DFT results

| Formula | Symmetry | Theory | Remark | Magnetization M [Bohr magnetons per atom] | experiment |
|---|---|---|---|---|---|
| HfCuKSe3 | Cmcm | GGA-PBE | - | 0.0 | - |
| SrCa2SnS4 | P4/mmm | r²SCAN | - | 0.0 | - |
| ZnNiMn4B4 | Pmm2 | r²SCAN | - | 1.0 | - |
| CrPdKF6 | Imma | r2SCAN+U | - | 0.1 | - |
| PbRbSb | P-4m2 | r2SCAN+rVV10 | - | 0.0 | - |
| UEu2P3 | Immm | r²SCAN | the magnetic order is undecided | 2.5 | - |
| FeCrVO7 | R3 | PBE+U | - | 0.0 | - |
| RbLuS2O8 | P-3m1 | r²SCAN | - | 0.0 | - |
| LaCaH5 | P3m1 | r2SCANh | - | 0.0 | - |
| ZnNi9Ta2 | P-3m1 | GGA-PBEsol | - | 0.0 | - |
| ZrCo2Sb | Fm-3m | r²SCAN | - | 0.7 | - |
| In2ZnNa2S5 | P-1 | r2SCAN+rVV10 | - | 0.0 | - |
| VMgO3 | Cc | r2SCAN+U | - | 0.2 | - |
| MoCoCl6 | C2 | r2SCAN+U | the magnetic order is undecided | 0.1 | - |
| ScTiCu3Al | R3m | r²SCAN | - | 0.0 | - |
| tin hexathiohypodiphosphate | Cc | r2SCAN+rVV10 | - | 0.0 | - |
| GdTaOs2 | Fm-3m | r²SCAN | the magnetic order is undecided | 1.8 | - |
| PdScTh | Pnma | r²SCAN | - | 0.0 | - |
| CrBeCl4 | P4_2/mcm | r2SCAN+rVV10 | - | 0.0 | - |
| perovskite europium(II) titanate | Pm-3m | r²SCAN | the magnetic order is undecided | 0.0 | EuTiO3 (perovskite, slightly tetragonal at low temperature, I4/mcm): saturation moment per atom = 1.346 μB (powder, SQUID magnetometry) |
| Na4Be2O7B2 | C2 | r²SCAN | - | 0.0 | - |
| HgCa3N | Cmcm | r²SCAN | - | 0.0 | - |
| TiLiCl3 | Fddd | r2SCAN+U+rVV10 | - | 0.0 | - |
| ReAsBr | F-43m | r²SCAN | - | 0.0 | - |
| Ni2Mg4CuO8 | P-1 | r2SCAN+U | - | 0.0 | - |
| YCrFeGe2 | I-4m2 | r²SCAN | - | 0.0 | - |
| antifluorite Be2Si | - | LAK | - | 0.0 | - |
| CsPbBiBr6 | P-1 | r2SCAN+rVV10 | - | 0.0 | - |
| Cu2NaRbO4 | P2_1/m | r2SCAN+rVV10 | - | 0.0 | - |
| MnClF | P21/c | r2SCAN+U | - | 0.0 | - |
| AlFr3Cl6 | P4_2/m | r2SCAN+rVV10 | - | 0.0 | - |
| FeAgOBr2 | Pmmn | r2SCAN+U+rVV10 | - | 0.0 | - |